Computed values

r2SCAN+rVV10 shifted to the HSE06 gap run on C5H8NO3PS (P2_1/c, monoclinic) finished: long-wavelength refractive index = 1.75, high-frequency dielectric constant = 3.06, 589 nm refractive index = 1.79, long-wavelength birefringence = 0.207, refractive-index anisotropy at 589 nm = 0.227, Abbe number (ν_d) = 29
r2SCAN+rVV10 run on C8H8O6Zn (C2/c, monoclinic) finished: 46 component of the elastic stiffness tensor in Voigt notation = 4.0 GPa
r2SCAN+rVV10 shifted to the HSE06 gap run on Sr2GeTe2S2 (P2_1/m, monoclinic) finished: calculated absorption edge offset above E_g = 0.88 eV, E_onset (direct absorption, α = 10/μm) = 2.33 eV, α_direct at λ = 589 nm = 2.0 per μm, ideal PCE at 0.5 μm absorber thickness (direct transitions only) = 14.6 %
DFT (r2SCAN) run on Ag5F2 (C2/m, monoclinic) finished: absorptive part of the interband relative permittivity at 3 eV = 5.2, absorptive part of the interband relative permittivity at 5 eV = 3.4
DFT (r2SCAN) run on La2CuGe3 (Pmm2, orthorhombic) finished: Bader volume averaged over La sites = 23.3 Å3, Bader volume averaged over Cu sites = 18.4 Å3, Bader volume averaged over Ge sites = 23.7 Å3
r2SCAN+rVV10 run on Mg2RhBi2 (I41/amd) finished: Rh 4d partial density of states at the Fermi level per eV per Rh atom = 0.52, Bi 6s partial density of states at the Fermi level per eV per Bi atom = 0.034, Bi 6p partial density of states at the Fermi level per eV per Bi atom = 0.52
r2SCAN+rVV10 run on Pb(SeH)Br (C2/m, monoclinic) finished: formation enthalpy = -0.54 eV atom⁻¹
r2SCAN+rVV10 shifted to the HSE06 gap run on C4H4CoN2O6V2 (C2/c, monoclinic) finished: n (λ = 589 nm, E at 15° to c) = 1.95, real part of the refractive index at 589 nm with the electric field 37° off the a axis = 2.17, b-axis refractive index at 589 nm = 2.28
r2SCAN+rVV10 run on C4H3N3O4Zn (Pca2_1, orthorhombic) finished: m_h* (DOS) = 6.6 mₑ, effective DOS N_v (T = 300 K) = 4.2e+20 per cm³, energy separation between the two highest valence bands = 0.00 eV
DFT (r2SCAN) run on TiW5 (Cmmm, orthorhombic) finished: Ti 3d partial density of states at the Fermi level per eV per Ti atom = 0.55, W 5d partial density of states at the Fermi level per eV per W atom = 0.30
r2SCAN+rVV10 run on NbS4 (C2/c, monoclinic) finished: V_zz(Nb) = -3.69 ×10²¹ V/m², electric field gradient asymmetry η at the niobium nucleus = 0.43, Nb quadrupolar coupling constant C_Q (absolute value) = 28.6 MHz, highest ν_NQR(Nb) = 4.69 MHz
DFT (r2SCAN) run on Rb4CdF6 (R-3c, rhombohedral) finished: average net Bader charge per Rb atom = 0.89 e, average net Bader charge per Cd atom = 1.43 e, average net Bader charge per F atom = -0.84 e
DFT (r2SCAN) run on ScMgRhCu (F-43m, cubic) finished: Sc 3d electron count per atom (filled states) = 1.9, scandium 3d band centre (filled states only, Fermi level at zero) = -2.37 eV, Rh 4d electron count per atom (filled states) = 8.7, rhodium 4d band centre (filled states only, Fermi level at zero) = -2.49 eV, Cu 3d electron count per atom (filled states) = 9.8, copper 3d band centre (filled states only, Fermi level at zero) = -3.38 eV
r2SCAN+U run on Cs2CoPd3F12 (P-1) finished: electron band mass = 5.20 mₑ
DFT (r2SCAN) run on CaZnF4 (I41/a) finished: average net Bader charge per Ca atom = 1.70 e, average net Bader charge per Zn atom = 1.50 e, average net Bader charge per F atom = -0.80 e
DFT (r2SCAN) run on La3Cu3In (Cmcm, orthorhombic) finished: reflectivity at 450 nm = 51 %, reflectivity at 550 nm = 62 %, reflectivity at 633 nm = 63 %, reflectivity at 650 nm = 64 %
r2SCAN+rVV10 run on CH2ClF (P21) finished: volume per atom = 12.5 Å3/atom [expt.: volume 13.39 Å³/atom (30 K, diffraction)]
hybrid DFT (HSE06) run on K3CaCe2S6 (C2/m, monoclinic) finished: calculated smallest direct band-gap energy E_g,dir = 0.32 eV
hybrid DFT (HSE06) run on C5H4O4N2 (P2_1, monoclinic) finished: calculated smallest direct band-gap energy E_g,dir = 2.93 eV, bandgap calculated with spin–orbit coupling (SOC) = 2.82 eV
DFT (r2SCAN) run on YSc2N (R-3m, rhombohedral) finished: reflectivity at 450 nm = 36 %, reflectivity at 550 nm = 40 %, reflectivity at 633 nm = 50 %, reflectivity at 650 nm = 51 %
DFT (r2SCAN) run on LaInPO (R-3m) finished: V_zz(La) = 2.47 ×10²¹ V/m², electric field gradient asymmetry η at the lanthanum nucleus = 0.00, La quadrupolar coupling constant C_Q (absolute value) = 12.3 MHz, highest ν_NQR(La) = 2.64 MHz, V_zz(In) = -10.1 ×10²¹ V/m², electric field gradient asymmetry η at the indium nucleus = 0.00
DFT (r2SCAN) run on Cu2IrGa (P4/mmm) finished: shear modulus = 83.0 GPa, Young modulus = 219 GPa, Poisson's ratio = 0.32, crystallographic density D_x = 12.6 g/cm³, bulk modulus of elasticity = 201 GPa, universal anisotropy index A^U = 0.60
r2SCAN+rVV10 run on FrCuUSe3 (Cmcm, orthorhombic) finished: Cu 3d electron count per atom (filled states) = 9.7, Cu 3d-band center vs. VBM (occupied states) = -2.26 eV, U 6d electron count per atom (filled states) = 2.4, U 5f electron count per atom (filled states) = 2.9, U 5f-band center vs. VBM (occupied states) = -0.67 eV, Se 4p electron count per atom (filled states) = 4.6
DFT (r2SCAN) run on Sr2Co5B4 (Fmmm, orthorhombic) finished: intraband plasma frequency = 2.54 eV, root-mean-square Fermi velocity = 2.59 ×10⁵ m/s, ρλ = 22.3 ×10⁻¹⁶ Ω m², minimum plasma frequency = 2.29 eV, ħω_p (max) = 2.94 eV, ρ × λ (best axis) = 16.8 ×10⁻¹⁶ Ω m²